Calculated properties

## cubic MgZn₃O₄ (Pm3̄m)
PET-OMAD-S (machine-learned potential) results
shear modulus (VRH average): 86.34 GPa
Young's modulus (Voigt–Reuss–Hill average): 222.2 GPa
highest Γ-point phonon frequency of the simulation cell: 479.8 1/cm
ΔH_mix relative to MgO (Fm3̄m) and ZnO (Fm3̄m): -7.561 meV/atom
Hill-averaged Poisson ratio: 0.287
polycrystalline longitudinal sound velocity: 6.862 km/s

## hexagonal ScAuGe (P6₃mc), -0.5% biaxial strain in the (0001) plane
DFT (PBE) results
energy difference ΔE with respect to the unstrained lattice: 0.767 meV/atom
mean in-plane stress σ_∥ (positive = tensile): -1.232 GPa

## zinc-blende AlP, +2.25% shear strain between [001] and [110]
DFT (PBEsol) results
average nearest-neighbor distance: 2.362 Å
distance from phosphorus to the closest atom in its first coordination shell: 2.362 Å
longest P–X distance (X = first-shell neighbor): 2.381 Å

## rhombohedral TlBiS₂ (R3̄m), at 6 GPa
DFT (PBEsol) results
shear modulus (VRH average): 29.77 GPa
Young's modulus (Voigt–Reuss–Hill average): 78.59 GPa
elastic stiffness constant C11: 118.4 GPa
elastic stiffness constant C12: 42.48 GPa
elastic stiffness constant C13: 62.02 GPa
elastic stiffness constant C33: 86.53 GPa

## ZrS (P4/nmm)
DFT (PBEsol) results
V/N: 17.3 Å^3/atom
experiment: volume 19.88 Å³/atom (diffraction)

## tetragonal HfTaNb₂C₄ (P4/mmm)
MACE-MPA-0 (machine-learned potential) results
V/N: 11.6 Å^3/atom

## RbNaBr2 (P4/mmm)
DFT (PBEsol) results
remark: doubtful: the cell and its end members may not have kept one structure
ΔH_mix relative to NaBr (Fm3̄m) and RbBr (Fm3̄m): 74.95 meV/atom

## wurtzite SiGe (P63mc), +3.6% biaxial strain in the (0001) plane
Tersoff (force field) results
V/N: 22.5 Å^3/atom

## Pt
DFT (PBEsol) results
incompressibility: 288 GPa
experiment: bulk modulus 282.7 GPa (fcc, 298 K, derived from single-crystal elastic constants)

## tetragonal InAl₂P₂As (I4̄m2)
PET-OMAD-S (machine-learned potential) results
lowest zone-center optical phonon frequency (negative if imaginary): 73.48 1/cm
directionally averaged lattice thermal conductivity κ_L at room temperature: 23.50 W/m·K
lattice thermal conductivity perpendicular to the c axis at room temperature: 27.14 W/m·K
lattice thermal conductivity (κ_xx + κ_yy + κ_zz)/3 at room temperature with one isotope per element: 23.54 W/m·K

## InBN2 (P-4m2)
mBJ results
conduction-band effective mass: 0.25 m_e

## AlB2-type VB2 (P6/mmm), +6.75% shear strain between [0001] and [11-20]
DFT (r2SCAN) results
near-Fermi-level density of states (DOS, window half-width ≈ 0.2 eV): 0.380 states/eV per atom
average Fermi velocity: 5.098 10⁵ m/s
direction-averaged Drude plasma frequency: 6.136 eV
direction-averaged resistivity scaling figure of merit (ρ_0λ): 7.350 10⁻¹⁶ Ω m²
energy difference ΔE with respect to the unstrained lattice: 26.01 meV/atom
shearing stress (τ): 16.00 GPa